First-principles data

compound, space group, system, method, mean atomic volume [Å^3/atom], measured
SrMg₂PtGe (strontium magnesium platinum germanide), I4mm, -, HSE06, 22.6, -
TaTe₄ (tantalum telluride), P4/mcc, uniaxially strained by +0.8% along [001], PET-OMAD-S (machine-learned potential), 29.0, unstrained TaTe4 (P4cc): volume = 28.89 Å³/atom (diffraction)
Zr₄PdAg intermetallic, I422, -, r2SCAN, 20.7, -
PbZn3SSe3, Cm, -, r2SCAN, 24.6, -
GeHfO₈Sn₂, Cmm2, -, optPBE-vdW, 12.0, -
Ti₄TaRh₃ intermetallic, P4/mmm, -, SG4, 15.1, -
Al3GaN2AsSb, Pmm2, -, r2SCAN, 18.0, -
CN₃Ta₄, Pm, -, rVV10, 12.3, -
BaZnO₂ (barium zinc oxide), P3₁21, uniaxially strained by -1.2% along [0001], r2SCAN+SOC, 16.7, unstrained BaZnO2 (P3121): volume = 16.84 Å³/atom (diffraction)
Ba₃WO₆ (barium tungsten oxide), R3̄, -, PBEsol, 18.1, -
COZr₂, R3̄m, pressurized to 2 GPa, MS0, 12.5, -
zinc-blende CdSe, F4̄3m, uniaxially strained by -0.8% along [111], WC, 28.0, unstrained CdSe (P63mc): volume = 28.05 Å³/atom (diffraction)
CaY₂O₄ (calcium yttrium oxide), Fd3̄m, -, r2SCAN, 15.8, -
Tl₂SnPbTe₃ (thallium tin lead telluride), Cm, -, HSE06, 36.6, -
CGeTaZr, P6̄m2, -, optB88-vdW, 15.4, -
NiSnO₃ (nickel tin oxide), R3̄, uniaxially strained by -0.75% along [112̄0], PBEsol, 11.0, -
CdMgSSe, R3m, biaxially strained by -0.75% in the (0001) plane, r2SCAN, 25.5, -
FH₄Li₅, C2/m, -, r2SCAN, 8.1, -
HfPdGa2, P4/mmm, -, rev-vdW-DF2, 16.5, -
RbCuO (rubidium copper oxide), Cmcm, -, HSE06, 24.3, RbCuO (I4/m): volume = 22.12 Å³/atom (diffraction)
TiSi (titanium silicide), Cmcm, -, MS-PBEl, 14.9, -
MgO₈S₂Sr, R3̄, biaxially strained by +3% in the (0001) plane, PBEsol, 12.1, -
CaSnF₆ (calcium tin fluoride), P312, pressurized to 4 GPa, PBEsol, 13.8, -
CoPdSi₄ (cobalt palladium silicide), R3̄m, -, LDA, 13.8, -